First-principles data

The (11-20) surface of KScO2 (R-3m) (4.8 Å film) was studied in DFT-PBEsol, where its E$_{vac}$ − E$_{VBM}$ equals 3.64 eV.
Within r²SCAN+rVV10, a (11-20) slab of greenockite (CdS) (10.3 Å slab) is found to have an E$_{vac}$ − E$_{VBM}$ of 6.34 eV. As measured, CdS (P63mc) has an ionisation energy of 7.21 eV.
A (010) slab of Al$_6$AsP$_2$Sb$_3$ (Cm, monoclinic) (18.6 Å slab) was studied in PBE0@PBE, where its E$_{vac}$ − E$_{VBM}$ equals 5.42 eV.
The (001) surface of ZnSnO3 (C2/m) (15.3 Å film) was studied in DFT-PBE, where its E$_{vac}$ − E$_{VBM}$ equals 7.70 eV.
A (100) slab of scandium indium aluminum nitride Sc$_2$InAl$_2$N$_5$ (C2/m, monoclinic) (17.6 Å slab) was studied in DFT-PBEsol, where its E$_{vac}$ − E$_{VBM}$ equals 3.98 eV.
The (010) surface of Ga3Al2As4Sb (Imm2) (8.3 Å film) was studied in DFT-r2SCAN, where its E$_{vac}$ − E$_{VBM}$ equals 5.07 eV.
A (110) slab of halite (NaCl) (8.1 Å slab) was studied in HSE06@PBE, where its E$_{vac}$ − E$_{VBM}$ equals 7.39 eV. In the lab, NaCl (Fm-3m) shows an ionisation energy of 8.54 eV (photoelectric threshold).
Within DFT-HSE06, the (11-20) surface of MgZnO2 (R3m) (4.9 Å film) is found to have an E$_{vac}$ − E$_{VBM}$ of 6.53 eV.
A (10-10) slab of WZ AlAs (10.5 Å slab) was studied in HSE03, where its E$_{vac}$ − E$_{VBM}$ equals 5.67 eV. Experiment gives AlAs (F-43m) an ionisation energy of 6 eV.
A (110) slab of magnesium zinc oxide Mg$_3$Zn$_2$O$_5$ (I4/mmm, tetragonal) (8.5 Å slab) was studied in DFT-PBEsol, where its E$_{vac}$ − E$_{VBM}$ equals 4.76 eV.
A freestanding sheet of alpha-As (1 monolayer) was studied in PBE+D3(BJ), where its E$_{vac}$ − E$_{VBM}$ equals 5.26 eV.
A (11-20) slab of CdZnSSe (P3m1, trigonal) (6.2 Å slab) was studied in DFT-PBE, where its E$_{vac}$ − E$_{VBM}$ equals 5.98 eV.
Within DFT-PBEsol, the (010) surface of Si5C2Ge3 (Cm) (3.5 Å film) is found to have an E$_{vac}$ − E$_{VBM}$ of 4.98 eV.
A film with its surfaces parallel to the (110) planes of indium phosphide InP (thickness of about 8 Å, with substitution of the outermost P by N) was studied in HSE06@PBE (remark: doubtful: the k-points may have missed a band edge, or a crossing of bands), where its E$_{vac}$ − E$_{VBM}$ equals 5.43 eV.
A (11-20) slab of InGaSbAs (P3m1, trigonal) (8.7 Å slab) was studied in SCAN, where its E$_{vac}$ − E$_{VBM}$ equals 5.06 eV.
Within DFT-PBE, a (010) slab of ZnSiS$_3$ (Cc, monoclinic) (11.1 Å slab) is found to have an E$_{vac}$ − E$_{VBM}$ of 6.01 eV.
A freestanding sheet of gamma-In$_2$S$_3$ (3-layer stack) was studied in PBE+D3(BJ), where its E$_{vac}$ − E$_{VBM}$ equals 6.67 eV.
Within DFT (LDA), a (11-20) slab of ZnSiPAs (R3m, rhombohedral) (3.8 Å slab) is found to have an E$_{vac}$ − E$_{VBM}$ of 5.87 eV.
A (100) slab of Al$_3$P$_2$As (Imm2, orthorhombic) (5.9 Å slab) was studied in DFT-HSE06, where its E$_{vac}$ − E$_{VBM}$ equals 5.97 eV.
The (100) surface of K5Cl3Br2 (C2/m) (6.6 Å film) was studied in HSE06@PBE, where its E$_{vac}$ − E$_{VBM}$ equals 6.31 eV.
Within DFT-PBEsol, a (100) slab of TiSiO$_4$ (Pmn2$_1$, orthorhombic) (5.6 Å slab) (remark: doubtful: a label or description may not fit the structure that was computed) is found to have an E$_{vac}$ − E$_{VBM}$ of 7.80 eV.
Within PBE0@PBE, a sheet of δ-GaSe (P63mc) (1 layer) is found to have an E$_{vac}$ − E$_{VBM}$ of 6.67 eV. In the lab, GaSe (P-6m2) shows an ionisation energy of 5.4 eV (ultraviolet photoemission in ultrahigh vacuum).
Within DFT-r2SCAN, the (001) surface of CdAs (Pbca) (4.1 Å film) is found to have an E$_{vac}$ − E$_{VBM}$ of 4.74 eV.
Within DFT-PBE, the (010) surface of Si2CGe (Cm) (6.9 Å film) is found to have an E$_{vac}$ − E$_{VBM}$ of 4.95 eV.
A (11-20) slab of In$_2$BAs$_3$ (P3m1, trigonal) (8.0 Å slab) was studied in DFT-PBEsol, where its E$_{vac}$ − E$_{VBM}$ equals 4.84 eV.
Within DFT-r2SCAN, a (100) slab of hafnium oxide HfO$_2$ (Pca2$_1$, orthorhombic) (7.8 Å slab) is found to have an E$_{vac}$ − E$_{VBM}$ of 7.46 eV.
Within revTPSS, a sheet of Bi2Sb2S3Te3 (C2/m) (2 layers) is found to have an E$_{vac}$ − E$_{VBM}$ of 5.30 eV.
A freestanding sheet of BiSb$_5$Se$_3$Te$_6$ (Cm, monoclinic) (1 monolayer) was studied in rVV10, where its E$_{vac}$ − E$_{VBM}$ equals 5.26 eV.
A (11-20) slab of indium aluminum antimonide InAlSb$_2$ (R3m, rhombohedral) (4.5 Å slab) was studied in HSE06@PBE, where its E$_{vac}$ − E$_{VBM}$ equals 5.29 eV.
Within HSE06@PBE, the (001) surface of BaAg2SnSe4 (I222) (4.3 Å film) is found to have an E$_{vac}$ − E$_{VBM}$ of 6.29 eV.
The (110) surface of zinc-blende SiGe (F-43m) (4.0 Å film, hydrogen-capped) was studied in DFT-r2SCAN, where its E$_{vac}$ − E$_{VBM}$ equals 5.21 eV.
A freestanding sheet of 2H-SnS$_2$ (4-layer stack) was studied in LDA+SOC, where its E$_{vac}$ − E$_{VBM}$ equals 6.79 eV. When SnS2 (P-3m1) is measured, the ionisation energy is 6.54 eV.